DFT results

With r²SCAN, we obtain for KCu3Sn2O6 (#12) a formation energy of -1.29 eV/atom. Calculations on PtTe2 (P-3m1) with r2SCAN+D4 yield a volume of 25.1 Å³/atom. When PtTe2 (P-3m1) is measured, the volume is 24.43 Å³/atom (diffraction). With Meep, on r2SCAN, we obtain for Re3H (#167) (gap: HSE06, wavelength: 365, period: 100, width: 30, height: 150) a wire-grid extinction ratio at 365 nm of 49.0 dB and a wire-grid transmittance at 365 nm of 57 %. Calculations on CaSn(CO3)2 (#148) with HSE06 yield a volume of 13.3 Å³/atom. With Boltzmann equation in r2SCAN+U, we obtain for Cs3CuO3 (#14) a share of the lattice thermal conductivity that is tunnelling between modes at 300 K by the Boltzmann equation in r2SCAN+U of 45.00 %, a ratio of the best direction's lattice thermal conductivity to the worst's at 300 K by the Boltzmann equation in r2SCAN+U of 1.28, a lattice thermal conductivity in its worst direction at 300 K by the Boltzmann equation in r2SCAN+U of 0.46 W/(m K), a mean width of the phonons, as a share of their frequency, at 300 K by the Boltzmann equation in r2SCAN+U of 5.30 % and a mean lattice thermal conductivity in r2SCAN+U at 300 K of 0.52 W/(m K). With r2SCAN+rVV10 with independent particles and HSE06's gap, we obtain for InSbO4 (Cmmm) a spread of the onset of absorption between polarisations of 0.46 eV, an electronic permittivity by independent particles of 3.81, a limiting solar efficiency of a film 500 nm thick of 1.8 % and an absorption coefficient at 589 nm of 0.00 per μm. Calculations on Hg2SeS (#156) with r²SCAN yield a net magnetic moment of 0.00 μB/atom. With r²SCAN, we obtain for the (120) surface of Pt10Zn7Ga3 (Pmm2) a surface energy of 1.23 J/m2. With r²SCAN, we obtain for Ba4AgHgSnSb (#160) (carriers: holes, per-atom: 0.05) a superconducting temperature with 0.05 holes per atom in r2SCAN of 0.0 K, a superconducting temperature by anisotropic theory with 0.05 holes per atom in r2SCAN of 0.0 K, an electron-phonon coupling λ with 0.05 holes per atom in r2SCAN of 0.33 and a logarithmic mean energy of the phonons that couple with 0.05 holes per atom in r2SCAN of 6.4 meV. With r²SCAN, we obtain for PdBe4Al (#216) a shear modulus of 137 GPa and a Young's modulus of 315 GPa. With HSE06, we obtain for Cu6Sn4Si6P12S (#217) a calculated least direct gap of 1.29 eV. With r²SCAN, we obtain for cation-ordered rock-salt Li3NbO4 a volume of 9.2 Å³/atom. In the lab, it shows a volume of 9.30 Å³/atom (295 K, diffraction).